[r2SCAN+rVV10] NbW3Se8 (Pmm2), P substituting for Se (site 1 of 4), 12.5% P: DOS near E_F (about ±0.4 eV) = 0.430 states/eV per atom
[SevenNet-0 (machine-learned potential)] SnGeO4 (P-42_1m, no. 113), Ta_Sn center, 1/4 substitution: substitution energy = -3.2 eV
[PBEsol] VSe2 (P-3m1, no. 164), 2D slab, 4-layer: DOS near E_F (about ±0.2 eV) = 0.713 states/eV per atom, near-E_F spin polarization = -1.17 %, largest local spin magnetic moment μ_spin = 0.369 μ_B
[rev-vdW-DF2] orthorhombic PdSi(100), thickness t = 11.1 Å: calculated VBM–CBM gap = 0.0 eV [experimental value: bulk PdSi (B31, Pnma): band gap 0 eV (a metal, no gap)]
[r2SCAN+D3(BJ)] InTe, 2D slab: E_vac − E_VBM = 5.7 eV
[MACE-MPA-0 (machine-learned potential)] In5PAsSb3 (R3m, no. 160): C44 = 15.74 GPa
[HSE06@PBE] rock-salt AgCl(110), thickness t = 21.2 Å: calculated smallest direct gap = 2.470 eV [experimental value: bulk AgCl (Fm-3m): smallest direct gap 5.1 eV (roughly, at an unstated temperature, from the absorption edge)]
[PET-OMat-S+D3(BJ) (machine-learned potential)] Na3AgO (R-3m, no. 166), Cd_Ag center, 1/7 substitution: substitution energy = 0.0 eV